Calculated properties

InSbSeTe2 (space group R3m), nanosheet, 1L nanosheet; HSE06; electron affinity χ: 4.75 eV
ordered InP0.5Sb0.5 (space group P3m1); PET-OMat-S (machine-learned potential); volume per atom: 31.4 Å³ per atom
Ga2AlN3 (space group P3m1), neutral Ga interstitial, 36-atom cell; HSE06@PBE; theoretical max. energy gap near E_F: 1.139 eV; theoretical E_gap (HOMO-LUMO): 0.890 eV; M_tot per cell: 1 μB; maximum site-projected spin moment: 0.170 μB; vs expt.: Ga2AlN3 (alloy, P63mc): band gap 4.09 eV (film, photoluminescence peak)
wurtzite AlAs, (11-20)-oriented surface, 4.0-Å-thick slab; r2SCAN; electron affinity χ: 3.63 eV; vs expt.: AlAs (zincblende, F-43m): electron affinity 3.5 eV (298 K)
sinoite (Si2N2O), (010)-oriented surface, 5.5-Å-thick slab; PBE0@PBE; theoretical minimum direct band gap: 4.902 eV
InGaAlAs3 (space group Imm2), (010) surface, 6.2 Å film; PBE; IP: 5.00 eV
GeCrTe3, nanosheet; revPBE; IP: 4.76 eV
AlGaSeS, nanosheet; HSE06@PBE (remark: doubtful); electron affinity χ: 3.60 eV